SevenNet-l3i5 (machine-learned potential) run on trigonal PbSn2Se3 (P-3m1, no. 164) (remark: without LO-TO splitting) finished: maximum zone-center phonon frequency (no LO-TO splitting) = 153 cm⁻¹
HSE06 hybrid DFT run on delafossite copper scandium oxide (R-3m, no. 166) finished: calculated minimum direct energy gap = 3.652 eV; vs expt.: optical gap 3.88 eV (3-layer polytype, powder, UV-vis absorption spectra)
DFT (PBEsol) run on trigonal ordered Sb2Te0.5Se0.5 (P-3m1, no. 164), +1.5% uniaxial strain along [0001] finished: average transverse strain = -0.488 %
DFT-LDA run on cubic InCo (Pm-3m, no. 221) finished: calculated bandgap = 0.0 eV
DFT (PBE) run on rhombohedral ordered Sc0.6Al0.4N (R-3m, no. 166), +0.75% uniaxial strain along [11-20] finished: cell length a = 3.087 Å, unit cell dimension c = 37.45 Å, ρ_calc = 4.152 g/cm^3, average nearest-neighbour interatomic distance = 2.146 Å, minimum distance from N to its nearest neighbors = 2.099 Å, longest center-to-vertex distance in the N coordination polyhedron = 2.228 Å
DFT (PBEsol) run on rhombohedral RbClF2 (R-3m, no. 166) finished: cell volume per atom = 19 A^3/atom
DFT (PBEsol) run on cubic HfCo2 (Fd-3m, no. 227), -1.5% biaxial strain in the (001) plane finished: DOS within ~0.2 eV of EF = 1.323 states/eV per atom, spin polarization P close to the Fermi level = -0.02 %, largest atomic spin magnetic moment = 0.237 μ_B, strain-induced change in total energy = 6.705 meV atom⁻¹, direction-averaged in-plane stress σip (positive for tension) = -5.316 GPa
PET-MAD-S 1.6 (machine-learned potential) run on orthorhombic Cd2ZnTe3 (Imm2, no. 44), -1% biaxial strain in the (010) plane finished: strain-induced change in total energy = 1.468 meV atom⁻¹, direction-averaged in-plane stress σip (positive for tension) = -0.720 GPa
GW (G0W0 from LDA) run on trigonal ordered In0.5Al0.5P0.5As0.5 (P3m1, no. 156) finished: calculated minimum direct energy gap = 0.861 eV
r2SCAN meta-GGA run on rocksalt titanium nitride (Fm-3m, no. 225) (remark: without LO-TO splitting) finished: maximum zone-center phonon frequency (no LO-TO splitting) = 520 cm⁻¹
DFT (PBE) run on trigonal Ba3ZrSn2O9 (P-3m1, no. 164) finished: isotropic shear modulus μ (Hill approximation) = 88.33 GPa, Young's modulus E in the Hill approximation = 219.0 GPa, C11 = 257.6 GPa, C12 = 81.32 GPa, C13 = 82.18 GPa
DFT (PBE) run on orthorhombic ordered Mg0.5Zn0.5Se (Cmmm, no. 65) finished: calculated bandgap = 1.8 eV
SevenNet-l3i5 (machine-learned potential) run on rhombohedral ordered InGa0.5Al0.5O3 (R3, no. 146) (remark: without LO-TO splitting) finished: maximum zone-center phonon frequency (no LO-TO splitting) = 638 cm⁻¹
MACE-MPA-0 (machine-learned potential) run on tetragonal Sr2ScNbO6 (P4/mmm, no. 123) finished: isotropic shear modulus μ (Hill approximation) = 84.19 GPa, Young's modulus E in the Hill approximation = 212.1 GPa, C11 = 305.9 GPa, C12 = 74.44 GPa, C13 = 74.51 GPa, C33 = 268.1 GPa
DFT-LDA run on ScCu2InO4 (P-3m1), +3% biaxial strain in the (0001) plane finished: calculated minimum direct energy gap = 1.080 eV
DFT (PBEsol) run on monoclinic MnZnAl4Te8 (C2, no. 5) finished: minimum distance from Mn to its nearest neighbors = 2.673 Å, longest center-to-vertex distance in the Mn coordination polyhedron = 2.673 Å
PBE+D3 run on K2NaCl3 (P-3m1), P-3m1 order with 17% unlike pairs (remark: doubtful: it includes the strain energy of another functional's geometry) finished: total energy with respect to the P-3m1 configuration with 33% unlike-atom pairs = -0.322 meV atom⁻¹
DFT (PBE) run on Co5AgCu2 (Pm) finished: formation energy = 0.2 eV atom⁻¹
PET-OMat-S (machine-learned potential) run on cubic CsRbSnI6 (F-43m, no. 216) finished: formation energy = -1.0 eV atom⁻¹
DFT (PBEsol) run on beta-Sn3N4 (P63/m), -1% uniaxial strain along [0001] finished: average transverse strain = 0.281 %
DFT (PBE) run on Ba3Al3SiGe2 (R32), +1.5% biaxial strain in the (0001) plane finished: cell length a = 7.681 Å, unit cell dimension c = 15.40 Å, ρ_calc = 4.219 g/cm^3, average nearest-neighbour interatomic distance = 2.900 Å, minimum distance from Si to its nearest neighbors = 2.526 Å, longest center-to-vertex distance in the Si coordination polyhedron = 2.526 Å
DFT (PBEsol) run on orthorhombic AgCu2Sn (Pmm2, no. 25), -1.5% uniaxial strain along [001] finished: cell volume per atom = 15 A^3/atom
PET-OMat-S (machine-learned potential) run on CuAu-ordered Ga2AsSb (P-4m2) finished: cell volume per atom = 27 A^3/atom
PBE+D3(BJ) run on TiVI6 (P-31m), +1% uniaxial strain along [0001], other dimensions held finished: DOS within ~0.2 eV of EF = 0.531 states/eV per atom, spin polarization P close to the Fermi level = 52.68 %, largest atomic spin magnetic moment = 2.145 μ_B, strain-induced change in total energy = 0.491 meV atom⁻¹, σ (uniaxial, tension positive) = 0.483 GPa